Formula; Symmetry; Case; experiment; Functional; Remark; Result
wurtzite zinc monoxide; No. 186; -; bulk modulus = 144 GPa (wurtzite, single crystal, average computed from measured stiffnesses); r2SCAN+D3; -; bulk modulus 154 GPa
Fe2 Ga1 Mn1; No. 225; -; -; r2SCAN0; in its own antiferromagnetic order; magnetic moment 0.00 μB/atom
BT4 (BaTi₄O₉); No. 59; -; a = 3.797, b = 14.532, c = 6.294 Å (X-ray powder diffraction, on the paper's own axes); PBE+D3; -; "lattice constant a 3.790 Å; lattice constant b 14.574 Å; lattice constant c 6.332 Å"
Gd1 Pd1; No. 63; -; volume = 22.41 Å³/atom (diffraction); r2SCAN+rVV10; -; volume 22.5 Å³/atom
rock salt vanadium(III) nitride; No. 225; -; Debye temperature = 420 K (B1, calorimetric, computed per mole of metal atoms only, low-temperature specific heat); vdW-DF3-opt2; -; "longitudinal speed of sound 9.37 km/s; transverse speed of sound 5.12 km/s; Debye temperature 822 K"
Ba2HgS5; Pnma; on the r2SCAN+rVV10 structure; -; HSE06 with spin-orbit coupling; -; computed band gap 2.66 eV
Al1 Ge1 Na1; No. 129; -; -; HSE06; -; Debye temperature 322 K
rock-salt HfC; Fm-3m; -; formation enthalpy = -55 kcal/mol (cubic face-centered); HSE06, corrected for spin-orbit coupling; -; formation energy -1.03 eV/atom
RbAuCl4; C2/c; -; b = 5.902 Å (crystal structure determination, on the paper's own axes); optB86b-vdW; -; "lattice constant a 12.195 Å; lattice constant b 5.775 Å; lattice constant c 9.884 Å; cell angle β 101.34 degrees"
Pb3 Zr5; No. 193; -; -; r2SCAN; -; cohesive energy 4.98 eV per atom
CaCu5-type lanthanum pentanickel; -; -; -; r2SCAN0; -; magnetic moment 0.03 μB/atom
sillenite Bi₁₂GeO₂₀; -; -; -; BLYP; -; electronic permittivity 5.87
orthorhombic diarsenic pentoxide; -; -; -; HSE06+D3; -; computed band gap 4.03 eV
zinc blende ZnTe; -; -; highest zone-centre phonon = 177 cm⁻¹ (zinc blende, single crystal, 300 K, off-resonance Raman); PET-MAD, harmonic, on a structure that the potential relaxed and DFT didn't; without LO-TO splitting; highest zone-center phonon 180 cm-1
alpha-dicobalt silicate; -; -; bulk modulus = 147.1 GPa (298 K, isothermal); HSEsol; -; bulk modulus 159 GPa
elemental lead (Pb); No. 225; -; shear modulus = 5.59 GPa (cast), Young's modulus = 16 GPa, Poisson's ratio = 0.44 (fcc, 298 K), C11 = 49.7 GPa (fcc, 298 K), C12 = 40.9 GPa (fcc, single crystal, 298 K); BEEF-vdW; -; "isotropic shear modulus 11.0 GPa; isotropic Young's modulus 30.0 GPa; isotropic Poisson's ratio 0.361; elastic constant C11 43.8 GPa; elastic constant C12 32.0 GPa; elastic constant C13 32.0 GPa"
tricobalt tetraoxide (Co₃O₄); No. 227; -; a = 8.085 Å (spinel); BLYP; -; lattice constant a 8.205 Å
zinc blende beryllium telluride; -; -; -; vdW-DF3-opt2; -; formation energy -0.37 eV/atom
Ir3Ge7-type trimolybdenum heptaantimonide; -; -; Debye temperature = 283 K (polycrystal, calorimetric, relaxation calorimetry); SCAN; -; "longitudinal speed of sound 4.86 km/s; transverse speed of sound 2.54 km/s; Debye temperature 302 K"
B32 LiIn; -; -; a = 6.793 Å (NaTl type, 300 K); r2SCAN+rVV10; -; lattice constant a 6.794 Å
half-Heusler DyNiSb; -; -; a = 6.308 Å (diffraction); r2SCAN; -; lattice constant a 6.311 Å
Mn3 O8 Ta2; No. 88; -; volume = 11.81 Å³/atom (100 K, diffraction); r2SCAN; -; volume 11.9 Å³/atom
tungsten tetrachloride oxide (WOCl₄); No. 79; -; -; HSE06; -; computed least direct gap 3.11 eV
Co3 Lu1; No. 166; -; a = 4.955, c = 24.101 Å (PuNi3 type, X-ray diffraction); PBE+D3; -; "lattice constant a 4.872 Å; lattice constant c 23.833 Å"
diamond cubic Si; Fd-3m; on the r2SCAN structure; electronic permittivity = 11.7 (diamond, 300 K); r2SCAN with independent particles and HSE06's gap; -; electronic permittivity 10.7
full-Heusler Co₂TiGa; -; -; saturation moment per atom = 0.1875 μB; LDA; -; magnetic moment 0.18 μB/atom
ScSI; Pmmn; -; -; HSEsol; -; "lattice constant a 3.869 Å; lattice constant b 5.038 Å; lattice constant c 9.192 Å"
caesium thiocyanate (CsSCN); No. 62; -; formation enthalpy = -50 kcal/mol (298 K, thiocyanate); rVV10; -; formation energy -0.55 eV/atom
metallic rhodium (Rh); No. 225; -; shear modulus = 147 GPa (fcc, 298 K, annealed), Young's modulus = 378 GPa, Poisson's ratio = 0.26 (fcc), C11 = 413 GPa (fcc, 300 K), C12 = 194 GPa (single crystal); BLYP; -; "isotropic shear modulus 121 GPa; isotropic Young's modulus 307 GPa; isotropic Poisson's ratio 0.264; elastic constant C11 343 GPa; elastic constant C12 153 GPa; elastic constant C13 153 GPa"
AlB2-type scandium diboride; -; -; -; HSE06; -; "elastic constant C33 410 GPa; elastic constant C44 196 GPa; elastic constant C66 243 GPa"
cotunnite-type tin dichloride; -; -; a = 7.793, b = 4.43, c = 9.207 Å (diffraction, on the paper's own axes); r2SCAN+D4; -; "lattice constant a 7.941 Å; lattice constant b 4.307 Å; lattice constant c 9.437 Å"
Ba5Nb4O15; P-3m1; -; static permittivity = 39 (powder, microwave resonator); PBE0; -; static dielectric constant 101.0